Calculated properties

| formula | space group | method | atomic volume [Å³/atom] | lab value |
|---|---|---|---|---|
| BeSiO3 | No. 72 | r²SCAN | 10.5 | - |
| MnFe2Cl6 | No. 72 | r2SCAN+U+rVV10 | 22.1 | - |
| Mg6ZnBi | Amm2 | r²SCAN | 22.3 | - |
| MgTaSn | No. 129 | r²SCAN | 21.0 | - |
| RbMnFeCl5 | No. 15 | r2SCAN+U+rVV10 | 26.7 | - |
| CeNiPdP2 | No. 129 | r²SCAN | 16.1 | - |
| Sc2NiIr | No. 123 | r²SCAN | 16.1 | - |
| CaSn3Br8 | No. 166 | r2SCAN+rVV10 | 33.5 | - |
| BaSr2Pt7B2 | R-3m | r²SCAN | 17.8 | - |
| Au4InP10 | No. 160 | r²SCAN | 19.4 | - |
| SrCu3Rh4O12 | No. 204 | r²SCAN | 10.2 | - |
| ScHfCuGa | No. 216 | r²SCAN | 17.6 | - |
| PbZnUO5 | No. 15 | r²SCAN | 15.7 | - |
| In2S3 | No. 109 | r2SCAN+rVV10 | 29.8 | In2S3 (R-3c): volume = 21.83 Å³/atom (diffraction) |
| ScHfZrRh | P4mm | r²SCAN | 20.1 | - |
| ScMg4Cu5 | No. 123 | r²SCAN | 15.6 | - |